Calculated properties

CaPt2Ga2 in I4/mmm | PET-OMat-S (machine-learned potential) | bulk elastic modulus 93 GPa
Sc2Ti2Cu8In3Ga in I4/mmm | GGA-PBEsol | atomic volume 15.4 Å^3/atom
BeP2(001) slab in C2/c, slab thickness = 7.5 Å | GGA-PBEsol | E_vac − E_CBM 3.83 eV
Hg4Mg6S2TeSe7 in Pm | r²SCAN | average distance between Se and its 4 nearest neighbours 2.604 angstrom | average distance between Te and its 4 nearest neighbours 2.779 angstrom
BCo6Ta2 in Fm-3m, C substitutional on B, 1 out of 4 | r2SCAN+rVV10 | near-Fermi-level density of states (DOS, window half-width ≈ 0.4 eV) 0.475 states/eV per atom | cell spin magnetic moment 3.029 Bohr magnetons | highest spin magnetic moment among all atomic sites 0.304 Bohr magnetons
fergusonite LuNbO4, Se substitutional on O (3-fold site), 1 out of 16 | r²SCAN | substitution energy E_sub 5.69 eV
PrAgSb2 in P4/nmm, (100) surface, 6.5 Å film | GGA-PBEsol | E_surf 1.07 J/m^2
Al2Se4Sr in Cccm, In substitutional on Al, 1 out of 16 | PBEsol+D3(BJ) (remark: doubtful: it includes the strain energy of another functional's geometry) | substitution energy E_sub 1.01 eV
N2TaY in P63/mmc, Gd substitutional on Y, 1 out of 8 | GGA-PBEsol | substitution energy E_sub 0.25 eV
CaCo4Ge4La(101) slab in P4/mmm, slab thickness = 14.8 Å | r²SCAN | ⟨d_NN⟩ 2.420 angstrom | z_max − z_min of the slab's atomic positions 14.03 angstrom | minimum nearest-neighbour distance 2.167 angstrom
Pt7Pd2 in P-31m, (0001) surface, 6.8 Å film | MS-PBEl | near-Fermi-level density of states (DOS, window half-width ≈ 0.2 eV) 2.314 states/eV per atom
Be2Zr(10-11) slab in P6/mmm, slab thickness = 9.2 Å | r²SCAN (remark: doubtful: the cells may differ in a second way, such as a distortion that only some of them made, so their differences needn't come from the stated change) | E_surf 1.85 J/m^2
Co2Ni3Pt4 in C2/m | r²SCAN | magnetic moment 0.88 Bohr magnetons per atom
Cu2MoPd5 in Fmmm | r²SCAN | near-Fermi-level density of states (DOS, window half-width ≈ 0.4 eV) 0.720 states/eV per atom
orthorhombic P2W, Mg substitutional on W, 1 out of 12 | GGA-PBEsol | substitution energy E_sub 1.84 eV
Al5Ti(010) slab in C2/m, slab thickness = 4.3 Å | v2-sregTM | E_vac − E_F 4.20 eV
I in C2 | rVV10 | calculated largest spacing between adjacent energy levels near the Fermi level 0.887 eV | calculated occupied-unoccupied gap 0.887 eV [experiment: I2 (orthorhombic): band gap 1.3 eV (approximate value)]
zinc blende AsIn, W substitutional on In, 1 out of 16 | SCAN+rVV10 (remark: doubtful) | calculated largest spacing between adjacent energy levels near the Fermi level 0.316 eV [experiment: undoped AsIn (F-43m): band gap 0.36 eV]
C2MoTa in P2 | PET-OMAD-S (machine-learned potential) | atomic volume 10.7 Å^3/atom
Sc3Cu2Ga9 in C2/m, Zr substituting for Sc (next to 2 Cu and 10 Ga), 1 in 6 | HSE | near-Fermi-level density of states (DOS, window half-width ≈ 0.4 eV) 0.267 states/eV per atom
AlC3Ta4 MAX phase | WC | near-Fermi-level density of states (DOS, window half-width ≈ 0.4 eV) 0.309 states/eV per atom
As4Ga3In2P in Cm, neutral As monovacancy (site 1 of 4), calculated in a cell of 30 atoms | r²SCAN | mean outward relaxation of the nearest neighbours around the defect -0.200 angstrom | largest host-atom relaxation distance 0.957 angstrom
Fe3Co3Ga2 in Pmmm | r²SCAN | near-Fermi-level density of states (DOS, window half-width ≈ 0.4 eV) 0.508 states/eV per atom | spin polarisation near the Fermi level -35.55 % | highest spin magnetic moment among all atomic sites 2.959 Bohr magnetons
In3Ir2Sc3 in P-62m, neutral Sc-on-Ir antisite, calculated in a cell of 24 atoms | AM05 | near-Fermi-level density of states (DOS, window half-width ≈ 0.4 eV) 0.612 states/eV per atom